Compound; Symmetry; System; observed; Functional; Remark; Theoretical Eg (direct) [eV]
(110) CdF2 surface; P42/mnm, #136; 14.5 Å thick film; bulk CdF2 (Fm-3m): smallest direct gap 8.7 eV; WC; -; 2.405
(100) Hg3STe2 surface; I-4m2, #119; 4.5 Å thick film; -; HSE06 hybrid DFT; -; 1.606
Sr2Zn3O5; -; (010) thin film, about 8 Å thick, orientation given in the ordered crystal's axes, with cadmium in place of the outermost zinc; -; HSE06 hybrid DFT; -; 2.689
Ga3N2P; P3m1; (11-20) surface, 6.8 Å film; -; HSE12; -; 2.069
Zr3TiS8; R-3m, #166; -; -; DFT-LDA; -; 0.372
(001) K2TlBr3 surface; Immm, #71; 20.9 Å thick film; -; r2SCAN meta-GGA; -; 4.026
SiSn; Pnnm, #58; -; -; HSE06 hybrid DFT; -; 1.165
PbCO2Cl; C2/m, #12; -; -; DFT (PBEsol); -; 2.956
2H-AgAlO2; -; -; -; AM05; -; 2.517
(11-20) K6AsBi surface; P-6m2, #187; 8.9 Å thick film; -; HSE06 hybrid DFT; doubtful: the gap is so narrow that the bands may be crossed or inverted; 0.110
(100) LiMgCl2Br surface; P21/m, #11; 12.5 Å thick film; -; DFT (PBEsol); -; 4.788
(110) SrScCuSeTe2 surface; Cmcm, #63; 7.9 Å thick film; -; rev-vdW-DF2; -; 1.172